Simulation summary

Calculations on the (101) surface of MgOs2O6 (P42/mnm) with r2SCAN meta-GGA yield a surface formation energy of 1.61 J/m².
Calculations on the Ba-Hf-Al compound BaHfAl (Pmmm) with r2SCAN meta-GGA yield a net spin moment of 0.04 Bohr magnetons per atom.
With r2SCAN+rVV10, we obtain for Cu$_{3}$SF (I$\bar{4}$) a net spin moment of 0.00 Bohr magnetons per atom.
With r2SCAN meta-GGA, we obtain for Cu$_{2}$ZrO$_{3}$ (copper zirconium oxide) (Cm) a density of 5.30 g/cc, an energy above the convex hull of competing phases of 118 meV/atom and a crystal binding energy relative to isolated atoms of 5.68 eV/atom.
With r2SCAN+U, we obtain for Co$_{2}$VO$_{5}$ (cobalt vanadium oxide) (C2/c) a shear modulus of elasticity of 59 GPa and a modulus of elasticity in tension of 154 GPa.
Calculations on MgAuInS$_{2}$ (magnesium gold indium sulfide) (P2$_{1}$/m) with r2SCAN+rVV10 yield a V/N of 20.6 A^3/atom.
Calculations on BaMg$_{2}$Te$_{3}$ (barium magnesium telluride) (Pmn2$_{1}$) with r2SCAN meta-GGA yield a V/N of 37.3 A^3/atom.
Calculations on aluminum nitride (AlN) (R$\bar{3}$m) with r2SCAN meta-GGA yield a bulk elastic modulus of 159 GPa. Experimentally, AlN (P63mc) has a bulk modulus of 211 GPa.
With r2SCAN meta-GGA, we obtain for Sc$_{2}$Tc$_{2}$O$_{7}$ (scandium technetium oxide) (Fd$\bar{3}$m) (remark: not an altermagnet) a current spin polarization along the optimal direction of 0.00 %, a maximal altermagnetic spin-splitting energy of 0.00 eV and an average altermagnetic spin splitting of 0.000 eV.
Calculations on Sb$_{2}$Te$_{2}$S (R$\bar{3}$m) with rev-vdW-DF2 yield a density of 5.91 g/cc, an energy above the convex hull of competing phases of -8 meV/atom and a DOS(E$_{F}$) of 0.00 per eV per atom.
With r2SCAN meta-GGA, we obtain for RbSr$_{2}$AsI$_{2}$ (P$\bar{6}$m2) a density of 4.09 g/cc, an energy above the convex hull of competing phases of 163 meV/atom and a crystal binding energy relative to isolated atoms of 3.17 eV/atom.
Calculations on AgCuO$_{2}$ (silver copper oxide) (C2) with r2SCAN+U yield a net spin moment of 0.00 Bohr magnetons per atom.